Simulation summary

According to BLYP, ZrTiO4 (P2/c) (remark: doubtful) has a hole effective mass mh* harmonically averaged over directions of 1.653 m_e. According to r²SCAN, AlAs2Ga6InSb6 (Imm2) (-2.4% uniaxial strain along [010], other dimensions held) has a mean nearest-neighbour distance of 2.572 Å, a d_min(Sb–first shell) of 2.607 Å and a maximum first-shell Sb–neighbour separation r_max of 2.716 Å. At the DFT-LDA level, Ni2PAsSe6 (Cm) shows an E_f of -0.12 eV atom⁻¹. At the DFT-LDA level, ordered In0.4Ga0.6N (R3m) shows an E_f of -0.62 eV atom⁻¹. At the r²SCAN level, AuAgZn2 (Fm-3m) (+2.4% biaxial strain in the (001) plane) shows a computed VBM–CBM gap of 0.00 eV. According to GGA-PBEsol, barium calcium titanium oxide (BaCaTi2O6) (P4mm) (on the lattice of BaSrTi2O6) has a mean nearest-neighbour distance of 2.061 Å and a mean distance between the calcium site and the 12 closest atoms of 2.745 Å. At the rev-vdW-DF2 level, I4SSe (Cmmm) (at 2 GPa) shows a wavenumber of the lowest-lying optical phonon at the Brillouin zone centre (negative if imaginary) of -177.8 cm-1. At the r²SCAN level, barium calcium tin oxide (BaCaSn2O6) (I-42m) shows an E_f of -2.43 eV atom⁻¹. According to DFT-LDA, intermetallic IrCoAl2 (P2_1) has a DOS at the Fermi level of 0.546 states/eV per atom and a largest local spin magnetic moment μ_spin of 0.000 Bohr magnetons. At the PBE+D3(BJ) level, B5N6Sb (Amm2) shows an average volume per atom of 10.5 Å³/atom. According to DFT-LDA, manganese sodium zinc nitride (Mn6NaZnN2) (P4/mmm) has a magnetic moment per atom of 0.86 μ_B/atom. At the GGA-PBEsol level, Si5GeN8 (Pm) (+0.75% uniaxial strain along [100]) shows a maximum first-shell N–neighbour separation r_max of 1.837 Å and a ⟨ε⊥⟩ of -0.208 %. At the GGA-PBEsol level, IrMoO5 (Amm2) (-1.2% biaxial strain in the (001) plane) shows a computed VBM–CBM gap of 0.00 eV. According to GGA-PBE, intermetallic Cu5Ni (P-6m2) has a magnetic moment per atom of 0.02 μ_B/atom. At the GGA-PBE level, cesium gold lithium chloride (CsAuLiCl3) (Ama2) shows an average volume per atom of 31.4 Å³/atom. At the GGA-PBE level, sodium chromium oxide (NaCrO2) (C2/m) (at 4.5 GPa) shows an average volume per atom of 10.1 Å³/atom. At the MS2 level, BaSrHf2O6 (P4/mmm) (+1.6% biaxial strain in the (110) plane) shows a computed VBM–CBM gap of 3.77 eV. At the PBE+D3(BJ) level, 3R-MoSSe (R3m) (+2% biaxial strain in the (0001) plane) shows a perpendicular strain ε⊥ along the (0001) normal of -1.145 %. According to vdW-DF, intermetallic Ta4Co6AgCu (Cm) has a density of states within about 0.4 eV of the Fermi energy of 1.252 states/eV per atom. Experiment gives Ga0.5In0.5N (alloy, wurtzite, P63mc) a band gap of 1.75 eV (film, 295 K, optical absorption). At the GGA-PBEsol level, ordered Ga0.5In0.5N (P4/mmm) (at 3 GPa) shows a computed VBM–CBM gap of 0.00 eV. At the HSE06@PBE level, magnesium iridium oxide (MgIr2O4) (Fd-3m) (+3% biaxial strain in the (001) plane) shows a computed lowest direct band-gap energy E_dir of 2.469 eV. According to GGA-PBEsol, MoAg (Cmmm) (+0.75% shear strain between [010] and [100]) has a wavenumber of the lowest-lying optical phonon at the Brillouin zone centre (negative if imaginary) of 71.71 cm-1. At the r²SCAN level, Mo3ReS8 (P-6m2) (-3.6% biaxial strain in the (0001) plane) shows a density of states within about 0.4 eV of the Fermi energy of 0.204 states/eV per atom. According to SevenNet-l3i5 (machine-learned potential), cesium thallium chloride (CsTlCl3) (Fm-3m) (-2% biaxial strain in the (001) plane) has an average volume per atom of 35.4 Å³/atom.